DFT results

At the HSE06+D3(BJ) level, C4H10Br2CuN10 (P-1) shows a max. atomic spin moment m$_{s}$ of 0.655 μB. At the DFT (PBEsol) level, Mn$_{3}$WO$_{6}$ (#148) (uniaxial [11$\bar{2}$0] strain of -1.5%, laterally clamped) (remark: not the ground state) shows a max. atomic spin moment m$_{s}$ of 4.353 μB, a strain energy of 2.089 meV/atom and an applied uniaxial stress (σ > 0 for tension) of -3.346 GPa. When unstrained Mn3WO6 (Ni3TeO6-type, R3) is measured, the ordered moment is 4.2 μB (for Mn, 5 K, neutron powder diffraction). According to r2SCAN+rVV10, CrCl2 (P21) has a max. atomic spin moment m$_{s}$ of 3.556 μB. Experiment gives CrCl2 (distorted rutile, Pnnm) an ordered moment of 3.86 μB (for Cr). According to DFT (PBEsol), Mn$_{2}$CoPt (#65) (lattice fixed to that of Mn$_{2}$CoNi) (remark: doubtful) has a max. atomic spin moment m$_{s}$ of 0.346 μB. At the hybrid DFT (HSE06) level, nickel metavanadate (#65) shows a max. atomic spin moment m$_{s}$ of 1.646 μB. According to hybrid DFT (HSE06), FeAg$_{2}$CuO$_{4}$ (#10) (strained +6.75% in shear between [010] and [001]) (remark: doubtful) has a max. atomic spin moment m$_{s}$ of 2.000 μB. According to HISS, ZrVS$_{3}$Se (#6) (uniaxial [010] strain of +1.5%, laterally clamped) (remark: doubtful: the cells may be in different spin or electronic states, so their differences needn't come from the stated change) has a max. atomic spin moment m$_{s}$ of 1.188 μB. At the DFT (r2SCAN) level, LiNbO3-type TiMnO$_{3}$ (at 2.5 GPa) shows a max. atomic spin moment m$_{s}$ of 4.419 μB. In experiments on TiMnO3 (R3c) at ambient pressure, the ordered moment is 3.9 μB (for Mn, at 2 K, by neutron diffraction). According to DFT (PBEsol), Ag$_{2}$Cr$_{2}$SnS$_{6}$ (#12) (C2/m ordering, 67% unlike pairs) has a max. atomic spin moment m$_{s}$ of 2.795 μB. According to HISS, Ti$_{2}$Nb$_{2}$CrN$_{5}$ (#166) (R$\bar{3}$m ordering, 14% unlike pairs) has a max. atomic spin moment m$_{s}$ of 2.483 μB. According to HSEsol, Mn$_{2}$Se$_{3}$ (#148) has a max. atomic spin moment m$_{s}$ of 3.794 μB. At the N12 level, cobalt metaborate (#15) (uudd state) shows a max. atomic spin moment m$_{s}$ of 2.461 μB and an energy relative to the state initialized with parallel spins of 178.8 meV per Co atom. At the DFT (r2SCAN) level, U$_{4}$Te$_{3}$O$_{4}$ (#139) (uniaxial [001] strain of +4.5%, laterally clamped) shows a max. atomic spin moment m$_{s}$ of 2.541 μB. At the DFT (PBEsol) level, Ag$_{3}$MnF$_{7}$ (#8) shows a max. atomic spin moment m$_{s}$ of 2.481 μB. At the DFT-LDA level, CsCrSb2S7 (C2) shows a max. atomic spin moment m$_{s}$ of 2.915 μB. At the hybrid DFT (HSE06) level, BaSrLaRuO$_{6}$ (#216) (remark: not the ground state) shows a max. atomic spin moment m$_{s}$ of 1.883 μB. At the DFT (PBEsol) level, LiLa$_{2}$RuO$_{6}$ (#14) ((001) plane strained biaxially by +2.4%) shows a max. atomic spin moment m$_{s}$ of 1.871 μB, a median optical transition energy E$_{med}$ of 5.819 eV, a strain energy of 6.723 meV/atom and a ⟨σ$_{∥}$⟩ (tension positive) of 3.893 GPa. When unstrained LiLa2RuO6 (P21/c) is measured, the ordered moment is 2.2 μB (for Ru, give or take 0.2, by neutron diffraction). According to DFT (PBEsol), La$_{2}$ScFeO$_{6}$ (#187) has a max. atomic spin moment m$_{s}$ of 3.905 μB. According to hybrid DFT (HSE06), AgNiF$_{4}$ (#14) (ferromagnetic alignment) has a max. atomic spin moment m$_{s}$ of 1.646 μB. According to DFT-LDA, MnAl$_{2}$ (#123) (ferromagnetic alignment) (remark: doubtful) has a max. atomic spin moment m$_{s}$ of 0.611 μB. According to DFT (PBEsol), NdNbO4 (I41/a) has a max. atomic spin moment m$_{s}$ of 2.808 μB. According to DFT (r2SCAN), Mn$_{2}$IrO$_{4}$ (#10) has a max. atomic spin moment m$_{s}$ of 4.356 μB and a relative energy vs. Cmmm ordering of 82.78 meV/atom. At the TASK level, C$_{10}$H$_{14}$FeN$_{4}$O$_{12}$ (#2) (at 8 GPa) shows a max. atomic spin moment m$_{s}$ of 3.900 μB. At the DFT-LDA level, KCdCrBr6 (P312) (+1% biaxial strain in the (0001) plane, other dimensions held) shows a max. atomic spin moment m$_{s}$ of 2.745 μB. At the TM level, UPt (#63) (remark: doubtful: a label or description may not fit the structure that was computed) shows a max. atomic spin moment m$_{s}$ of 1.059 μB. At the DD-PBE0 level, Ba$_{3}$Gd$_{2}$Se$_{6}$ (#139) shows a max. atomic spin moment m$_{s}$ of 6.850 μB. According to DFT (PBEsol), an isolated sheet of CoCrS$_{2}$Br$_{2}$ (uniaxially strained by -1% along a shortest lattice vector) has a max. atomic spin moment m$_{s}$ of 2.809 μB, a strain energy of 0.854 meV/atom and a uniaxial stress (tension positive) of -1.015 N/m. At the HSEsol level, In$_{2}$CuCrS$_{4}$ (#38) shows a max. atomic spin moment m$_{s}$ of 4.024 μB. According to hybrid DFT (HSE06), FeO$_{2}$Cl (#12) has a max. atomic spin moment m$_{s}$ of 4.183 μB. At the PBEsol+SOC level, MnAl$_{2}$Ge (#63) (ferromagnetic (001) planes stacked antiferromagnetically) shows a max. atomic spin moment m$_{s}$ of 0.744 μB, a largest orbital moment magnitude on any atom of 0.007 μB and an energy referenced to the solution from a ferromagnetic initial guess of -4.03 meV per Mn atom. According to DFT (r2SCAN), MnZnGa$_{4}$O$_{8}$ (#216) ((111)-plane biaxial strain: +2%, cell clamped out of plane) has a max. atomic spin moment m$_{s}$ of 4.482 μB, a strain energy of 11.18 meV/atom and a ⟨σ$_{∥}$⟩ (tension positive) of 8.347 GPa. At the PBEsol+SOC level, C$_{4}$H$_{14}$F$_{2}$CoN$_{2}$O$_{6}$ (#14) shows a max. atomic spin moment m$_{s}$ of 2.635 μB and a largest orbital moment magnitude on any atom of 0.221 μB.